Calculated properties

| crystal | space group | system | theory | volume [Å³/atom] | measured |
|---|---|---|---|---|---|
| ordered Mg0.25Zn0.75S0.5Se0.5 | P3m1 | under an applied pressure of 8 GPa | DFT-PBEsol | 20 | - |
| body-centered cubic molybdenum | - | - | DFT (r2SCAN) | 16 | volume = 15.59 Å³/atom (diffraction) |
| CsCl-type AuCd | - | - | DFT-PBE | 20 | volume = 18.30 Å³/atom (diffraction) |
| AsIn3NSb | P3m1 | (0001) in-plane biaxial strain of +0.8% | PET-MAD-S 1.6 (machine-learned potential) | 26 | - |